When BeCN2 [P41212] is calculated with PBE, the atomic volume is 16 Å³ per atom.
When 6H-Ba3SrTa2O9 is calculated with r²SCAN, the atomic volume is 17 Å³ per atom. In experiments on it, the volume is 16.35 Å³/atom (diffraction).
When LiScZn2Si2 (lithium scandium zinc silicide) [P-3m1, trigonal] is calculated with PBE, the atomic volume is 16 Å³ per atom.
We ran r²SCAN on RbK2YV2O8 [P-3m1, trigonal] and found that its atomic volume is 17 Å³ per atom.